Simulation summary

InGaPSb (P3m1), -2.4% biaxial strain in the (0001) plane by PBEsol => energy relative to the unstrained cell 13.62 meV/atom, mean in-plane stress, positive in tension -3.446 GPa
Pt7Cu (Fm-3m) by PBE => density of states within about 0.2 eV of the Fermi level 1.266 states/eV per atom
TiRuO3 (R3c) by PBE => electron effective mass 1.32 electron masses
zinc-blende CdTe (F-43m) by PBE => computed smallest direct gap 0.564 eV; vs measured: band gap 1.44 eV (β, 300 K)
alpha-Ta2C, +1% (0001) biaxial strain by PBE (remark: without LO-TO splitting) => highest zone-center phonon 633 cm⁻¹
Zn2FeSi (Fm-3m) by r2SCAN (remark: not the ground state) => density of states within about 0.2 eV of the Fermi level 0.574 states/eV per atom, mean Fermi velocity 4.659 10⁵ m/s, spin polarisation near the Fermi level -22.60 %, largest spin moment on one atom 2.180 μB
SnSi11 (R3) by HSE06 => computed smallest direct gap 1.527 eV
WTiCN (P-3m1), -1.5% (0001) biaxial strain by PBEsol => lattice constant a 2.868 Å, lattice constant c 11.13 Å, density 10.79 g/cm³, mean distance to the nearest neighbour 2.142 Å, shortest distance from W to its first shell of neighbours 2.148 Å, longest distance from W to its first shell of neighbours 2.211 Å
PtMn3 (Pm-3m) by PBEsol (remark: not the ground state) => volume 12 Å³ per atom
RuCuAl4 (Cmmm), +1% (100) biaxial strain by LDA => volume 14 Å³ per atom
La2BiTiO6 (Fm-3m) by LDA => volume 14 Å³ per atom
Ba3Al2Sn2 (Immm) by r2SCAN => density of states within about 0.2 eV of the Fermi level 0.327 states/eV per atom
Hf2Nb2CrN5 (R3m), -3% biaxial strain in the (0001) plane by SevenNet-0 (machine-learned potential) => volume 11 Å³ per atom
Hf3GeO8 (P-4m2) by PBEsol => computed band gap 1.2 eV
alpha-PbO (P4/nmm) by PBE+D3(BJ) => volume 20 Å³ per atom; vs measured: volume 19.68 Å³/atom (77 K, diffraction)
MgCdZnO3 (P3m1), +1% (11-20) biaxial strain by PBE+D3(BJ) => electron effective mass 0.20 electron masses
CsCl-type CsI, -1.2% (110) biaxial strain by PBE => static dielectric constant 9; vs measured: unstrained CsI (Pm-3m): static permittivity 6.31
CdSiSeTe2 (R3m), -3.6% (0001) biaxial strain by rVV10 (remark: doubtful: the k-mesh, or the interpolation on it, may be too coarse) => density of states within about 0.2 eV of the Fermi level 0.449 states/eV per atom
Cs (Im-3m) by LDA => volume 76 Å³ per atom; vs measured: volume 111.66 Å³/atom (78 K, diffraction)
HfZrN2 (P-6m2) by SCAN => density of states within about 0.2 eV of the Fermi level 0.242 states/eV per atom
moissanite-6H (SiC) by PBEsol => energy relative to the R3m structure 0.06 meV/atom
BaCdSb2 (I4/mmm), -1.5% biaxial strain in the (001) plane by PET-OMAD-S (machine-learned potential) => energy relative to the unstrained cell 3.885 meV/atom, mean in-plane stress, positive in tension -1.399 GPa
Al3AsSb2 (P-4m2), +2.25% uniaxial strain along [001] by PBE => computed band gap 0.7 eV
Si2GeN4 (P1), +1% uniaxial strain along [010], other dimensions held by r2SCAN (remark: without LO-TO splitting) => highest zone-center phonon 1015 cm⁻¹